First-principles data

Ca2Y2AgAuSe2Te4 (Amm2) | PBEsol (remark: without LO-TO splitting) | top zone-centre optical mode: 177 cm^-1
VPd2 (Immm), -1.6% uniaxial strain along [001] | r2SCAN | DOS within ~0.2 eV of E$_{F}$: 0.808 states/eV per atom | Fermi velocity averaged over the Fermi surface: 4.182 10⁵ m/s | strain energy per atom: 2.165 meV per atom | stress along the uniaxial loading direction (positive for tension): -3.160 GPa
copper aluminium diselenide (#84) | LDA | formation enthalpy: -0.39 eV per atom
NaCl-type gallium(II) telluride, -3% uniaxial strain along [111] | optB88-vdW | mean atomic volume: 25.8 A^3/atom; vs measured: unstrained GaTe (C2/m): volume = 29.94 Å³/atom (diffraction)
CaZnPb$_{2}$As$_{4}$ (#82) | PBEsol | formation enthalpy: -0.08 eV per atom
Ti$_{3}$Al$_{5}$ (#65) | LDA (remark: doubtful: it includes the strain energy of another functional's geometry) | formation enthalpy: -0.41 eV per atom
Ca$_{4}$SeSF$_{4}$ (#65) | PBEsol | compression modulus: 67 GPa
Li$_{3}$Tl (#225), +1% biaxial strain in the (111) plane, other dimensions held | HISS (remark: without LO-TO splitting) | top zone-centre optical mode: 344 cm^-1